Simulation summary

With r2SCAN, we obtain for Fe2P2O7 (P21/c) a lattice constant a of 4.497 Å, a unit cell dimension b of 9.897 Å, a cell length c of 5.471 Å, a density of 3.927 g/cm^3, an average distance from each atom to its closest neighbor of 1.610 Å and a β (conventional cell) of 97.27 degrees. With PBEsol, we obtain for NiNbO3 (R-3c) a volume per atom of 11 Å³ per atom. With MACE-MPA-0 (machine-learned potential), we obtain for Sc6FeAg2 (Amm2) (remark: doubtful) a modulus of rigidity (Hill average) of 15.53 GPa, a Hill Young's modulus EH of 42.96 GPa, a Hill-averaged Poisson ratio of 0.383, a longitudinal wave velocity of the polycrystalline aggregate of 4.143 km s⁻¹, a vt (polycrystal) of 1.804 km s⁻¹ and a Debye temperature from elastic constants of 220.1 K. Calculations on La3Pd4Cu4 (Immm) (uniaxial strain ∥ [100]: +1.5%) with r2SCAN yield a calculated band gap Eg of 0.0 eV. With HSE06, we obtain for Ga7AlAs2Sb6 (Pm) a calculated band gap Eg of 0.5 eV. Calculations on ZnPtF6 (P-31c) with HSE06 yield a volume per atom of 13 Å³ per atom. In experiments on ZnPtF6 (R-3), the volume is 12.37 Å³/atom (diffraction). Calculations on Rh2Ni3 (Immm) (biaxial ε∥ = +1.5%, (001) plane) with PBEsol (remark: doubtful) yield a highest spin magnetic moment among all atomic sites of 0.239 μ_B. Calculations on YSb2 (P4/nmm) with PBEsol yield a volume per atom of 27 Å³ per atom. With PBEsol, we obtain for GdNb2Al4 (I4/mmm) a volume per atom of 18 Å³ per atom. Calculations on CClF3 (Freon 13) (Cmc2_1) (at 4 GPa) with rVV10 (remark: without LO-TO splitting) yield a highest-frequency Γ mode without LO–TO splitting of 1083 cm^-1. Calculations on Tl2TeCl4Br2 (I4/mmm) with LAK yield a calculated band gap Eg of 2.4 eV. With PBE0@PBE, we obtain for W2S2SeTe (P3m1) (biaxial ε∥ = -1%, (0001) plane) a calculated minimum direct band gap of 2.704 eV.